{"compound": "BiBr2Cl", "space_group": "Pnma", "method": "r²SCAN+rVV10", "V/N [Å³/atom]": 30}
{"compound": "TbScS2", "space_group": "R-3m", "method": "DFT (r2SCAN)", "V/N [Å³/atom]": 19}
{"compound": "rhombohedral ScYSb2", "space_group": "R-3m", "method": "DFT (r2SCAN)", "V/N [Å³/atom]": 28}
{"compound": "Cs2TlAsI6", "space_group": "R-3", "method": "r²SCAN+rVV10", "V/N [Å³/atom]": 44}
{"compound": "orthorhombic Nb5TaTe4", "space_group": "Cmmm", "method": "r²SCAN+rVV10", "V/N [Å³/atom]": 23}
{"compound": "orthorhombic CoLiSi2", "space_group": "Cmcm", "method": "DFT-PBE", "V/N [Å³/atom]": 13}
{"compound": "monoclinic La4B5H9O10", "space_group": "C2", "method": "hybrid DFT (HSE06)", "V/N [Å³/atom]": 11}
{"compound": "tetragonal BeNaAs", "space_group": "P4/nmm", "method": "hybrid DFT (HSE06)", "V/N [Å³/atom]": 17, "measured": "BeNaAs (P63/mmc): volume = 18.85 Å³/atom (diffraction)"}